GW (G₀W₀@r²SCAN) predicts that orthorhombic-I ZrO2 (Pbca) (+3% shear strain between [010] and [001]) has a computed minimum direct band gap of 5.424 eV. In experiments on unstrained ZrO2 (monoclinic, P21/c), the smallest direct gap is 5.3 eV (electron energy loss spectroscopy).
r2SCAN gives Al8Ni2PtIrCo4 (Fmm2, #42) (fixed Ru4IrPtNi2Al8 cell) a mean density of states in a window of roughly ±0.4 eV centred on EF of 0.319 states/eV per atom, a spin polarisation of the electronic states near the Fermi level of 15.12 % and a largest local magnetic moment (spin contribution) of 1.066 Bohr magnetons.
PET-OMat-S (machine-learned potential) predicts that Fe4Co3NiB4 (iron cobalt nickel boride) (Amm2, #38) has a bulk modulus of 238 GPa.
PBEsol gives CdAgPS4 (I-4, #82) a stiffness matrix element C13 of 33.20 GPa, a stiffness matrix element C33 of 51.66 GPa, a stiffness matrix element C44 of 16.84 GPa, a ν (Hill average) of 0.342, a longitudinal sound speed in the polycrystalline material of 3.635 km/s and an isotropic aggregate VS of 1.781 km/s.
PET-MAD-S 1.6 (machine-learned potential) predicts that beta-ditantalum nitride (uniaxial [1-100] strain of -2.4%) has a volume per atom of 13.2 Å³ per atom.
LDA gives the Co-Ru-Ni compound Co4RuNi (P-6m2, #187) a volume per atom of 10.6 Å³ per atom.
PBEsol gives CO2 (carbon dioxide) (P4_2/mnm, #136) a computed minimum direct band gap of 0.980 eV.
HSE06+BSE predicts that KAlSe2 (potassium aluminum selenide) (I4/mcm, #140) ((001) plane strained biaxially by +2.4%, remaining dimensions unchanged) has a 589 nm reflectivity of 16.94 % and an optical constant n at 589 nm of 2.399.